compound  space group  case  theory  remark  result  measured
Mn2FePtZn4  Pmmm, no. 47  [100] axis strained uniaxially by +1%  PET-OMat-S (machine-learned potential)  -  V/N 13.9 Å^3/atom  -
ordered Sn0.5Si0.5C  P-4m2, no. 115  [100] axis strained uniaxially by -0.8%  DFT-PBE  -  directional harmonic mean hole mass ⟨1/m_h*⟩⁻¹ 0.370 mₑ; energy relative to the unstrained structure 0.906 meV per atom; tension-positive uniaxial stress -2.580 GPa  -
Hf2CN  Pmmn  -  DFT-PBE  -  a-axis lattice constant 3.260 Å; cell length b 4.594 Å; lattice parameter c 6.528 Å; calculated density 13.01 g/cm³; average nearest-neighbor distance ⟨d_NN⟩ 2.282 Å; minimum first-shell distance around N 2.298 Å  -
BiAsSe2Te  -  sheet  PET-OMat-S (machine-learned potential)  -  average in-plane Young's modulus of the sheet 48.83 N/m  -
fluorite zirconium oxide  -  16 GPa  rigid-ion Morse (force field)  without LO-TO splitting  highest-frequency Γ mode without LO–TO splitting 768 cm⁻¹  ZrO2 (monoclinic, P21/c) at ambient pressure: highest zone-centre phonon = 753 cm⁻¹ (powder, Raman spectroscopy)
Al2BN3  P3m1, no. 156  -  DFT (LDA)  -  directional harmonic mean hole mass ⟨1/m_h*⟩⁻¹ 0.832 mₑ  -
Hf2ZrSe5Te  Cm, no. 8  (100) in-plane biaxial strain of +1.5%  PBE+D3(BJ)  -  V/N 25.6 Å^3/atom  -
barium copper sulfur fluoride (BaCuSF)  P4/nmm, no. 129  -  DFT (LDA)  without LO-TO splitting  highest-frequency Γ mode without LO–TO splitting 312 cm⁻¹  -